Computed values

formula & space group & method & longitudinal speed of sound [km/s] & transverse speed of sound [km/s] & Debye temperature [K] & experimental value \\
\hline
γ-Si3N4 & Fd-3m & rev-vdW-DF2 & 12.6 & 7.98 & 1273 & longitudinal speed of sound 12.55 km/s (cubic spinel (gamma), ceramic, Brillouin scattering), transverse speed of sound 7.84 km/s (cubic spinel (gamma), ceramic, Brillouin scattering); Si3N4 (phase not stated): Debye temperature 1150 K \\
CaBi$_{2}$ & Cmcm, No. 63 & DFT (PBE) & 2.78 & 1.49 & 155 & Debye temperature 157 K (orthorhombic ZrSi2 type, single crystal, calorimetric, low-temperature specific heat in 500 Oe) \\
calcium tungstate & I4$_{1}$/a, No. 88 & revTPSS & 4.45 & 2.31 & 323 & longitudinal speed of sound 4.697 km/s (tetragonal, 293 K, Hill average of single-crystal elastic constants), transverse speed of sound 2.472 km/s (tetragonal, 293 K, Hill average of single-crystal elastic constants), Debye temperature 349.1 K (tetragonal, 293 K, from elastic constants, Hill average of single-crystal elastic constants) \\
Mg2Pb & Fm-3m & OFR2 & 3.90 & 2.41 & 267 & Debye temperature 275 K (from elastic constants, from measured elastic constants) \\
orthorhombic copper monotelluride & - & revPBE+D3 & 3.45 & 1.99 & 238 & - \\
zirconium silicon sulfide & P4/nmm, No. 129 & vdW-DF-cx & 7.33 & 4.40 & 565 & - \\
chalcopyrite zinc tin arsenide & - & AM05 & 4.31 & 2.45 & 274 & transverse speed of sound 2.49 km/s, Debye temperature 271 K (from data near 4 K, thermal conductivity) \\
SrAuSi$_{3}$ & I4mm, No. 107 & SCAN & 5.10 & 2.83 & 352 & Debye temperature 410 K (polycrystal, calorimetric, low-temperature specific heat) \\
orpiment (arsenic trisulfide) & P2$_{1}$/c, No. 14 & MS2 & 2.70 & 1.62 & 148 & As2S3 (amorphous): longitudinal speed of sound 2.6 km/s (298 K), transverse speed of sound 1.49 km/s (290 K), Debye temperature 450 K (calorimetric, glass, from Cp-T curves up to Tg, ±50 K, heat capacity curves) \\
EuIr$_{2}$Si$_{2}$ & I4/mmm, No. 139 & vdW-DF-cx & 5.02 & 2.97 & 382 & Debye temperature 270 K (single crystal, calorimetric, low-temperature specific heat) \\
PtTe & R-3m, No. 166 & BLYP & 2.13 & 1.15 & 112 & - \\
Nb2AlC MAX phase & P63/mmc & OFR2 & 7.28 & 4.27 & 577 & longitudinal speed of sound 7.12 km/s (by ultrasonic pulse echo, on a polycrystal), transverse speed of sound 4306 m/s (211 MAX phase), Debye temperature 540 K (polycrystal, calorimetric, low-temperature heat capacity) \\
alpha-chromium & - & r2SCAN meta-GGA & 6.38 & 4.29 & 592 & longitudinal speed of sound 6608 m/s (293 K), transverse speed of sound 4005 m/s (293 K), Debye temperature 630 K (compiled low-temperature limit) \\
marcasite-type iron diselenide & - & r2SCAN meta-GGA & 6.02 & 3.76 & 483 & Debye temperature 366 K (calorimetric, near 0 K, from T^3 law) \\
zinc-blende ZnS & F-43m & DFT (PBE) & 5.33 & 2.88 & 348 & longitudinal speed of sound 5.4 km/s (from the elastic moduli and density), transverse speed of sound 2.56 km/s (sphalerite), Debye temperature 340 K (β (cubic), single crystal) \\
epsilon-FeSi & P213 & PBE+D3 & 8.27 & 4.90 & 734 & Debye temperature 680 K (single crystal, from elastic constants, from measured low-temperature elastic constants) \\
zinc-blende gallium arsenide & - & vdW-DF2 & 4.39 & 2.67 & 295 & longitudinal speed of sound 5.09 km/s (298 K), transverse speed of sound 3.35 km/s (single crystal, 300 K, piezoelectrically active shear mode), Debye temperature 344 K (zincblende, 300 K) \\
YNiC$_{2}$ & Amm2, No. 38 & DFT (PBEsol) & 7.20 & 4.19 & 602 & YNiC2 (Cm): Debye temperature 582 K (calorimetric, relaxation calorimetry) \\
zinc-blende aluminum phosphide & F-43m, No. 216 & DFT (PBE) & 7.94 & 4.51 & 538 & Debye temperature 687 K (300 K) \\
Ni2ZrSn & Fm-3m & AM05 & 5.14 & 2.45 & 328 & Debye temperature 318 K (Heusler) \\
cubic magnesium germanide & - & revPBE+D3 & 6.14 & 3.88 & 463 & Debye temperature 492 K (from elastic constants measured by sound velocities at 80-300 K) \\
chalcopyrite cadmium germanium arsenide & - & r2SCAN meta-GGA & 4.32 & 2.38 & 266 & longitudinal speed of sound 3.78 km/s, Debye temperature 241 K (chalcopyrite, calorimetric, 0 K value, low-temperature specific heat) \\
HfRh3 & Pm-3m & revTPSS & 5.61 & 3.14 & 420 & Debye temperature 400 K (Cu3Au type, calorimetric, annealed 3 h at 1700 °C, low-temperature specific heat) \\
fcc aluminum & - & r2SCAN meta-GGA & 7.33 & 3.93 & 519 & longitudinal speed of sound 6.4 km/s (plate (bulk) velocity), transverse speed of sound 3.1 km/s (torsion wave in bar), Debye temperature 420 K (cubic) \\
Ba & Im-3m & rVV10 & 2.19 & 1.27 & 102 & longitudinal speed of sound 2080 m/s (295 K), transverse speed of sound 1160 m/s (W type (bcc)), Debye temperature 110 K (compiled low-temperature limit) \\
lithium fluoride & Fm-3m, No. 225 & DFT-LDA & 7.68 & 4.65 & 781 & longitudinal speed of sound 7.2 km/s (298 K), transverse speed of sound 4.308 km/s (rock salt, 298 K, adiabatic, Hill average from single-crystal constants, ultrasonic pulse), Debye temperature 737 K (calorimetric, from T^3 law near 0 K) \\
tetraindium triselenide & Pnnm, No. 58 & revPBE & 2.32 & 1.41 & 144 & longitudinal speed of sound 3.15 km/s (polycrystal, ultrasonic measurement), transverse speed of sound 1.81 km/s (polycrystal, ultrasonic measurement), Debye temperature 198 K (from elastic constants, ultrasonic pulse-echo) \\
rock-salt NaCl & Fm-3m & r²SCAN+D3 & 4.89 & 2.85 & 335 & longitudinal speed of sound 4580 m/s (rock salt, 283 K, natural rock salt sample), transverse speed of sound 2.605 km/s (rock salt, 295 K, Hill average of measured single-crystal constants, ultrasonic pulse), Debye temperature 280 K (halite) \\
C15b ZrNi$_{5}$ & - & r2SCAN meta-GGA & 6.15 & 3.37 & 486 & Debye temperature 485 K (AuBe5 type) \\
alpha-Zn3P2 & P42/nmc & BEEF-vdW & 4.69 & 2.68 & 329 & longitudinal speed of sound 5181 m/s (polycrystal, ultrasonic), transverse speed of sound 2501 m/s, or 2.501 km/s (polycrystal, ultrasonic), Debye temperature 320 K (tetragonal) \\
zinc-blende HgSe & F-43m & r2SCAN meta-GGA & 2.95 & 1.32 & 141 & Debye temperature 151 K (from elastic constants, 10 MHz pulse-echo elastic constants) \\
PdIn & Pm-3m, No. 221 & AM05 & 4.16 & 1.83 & 233 & - \\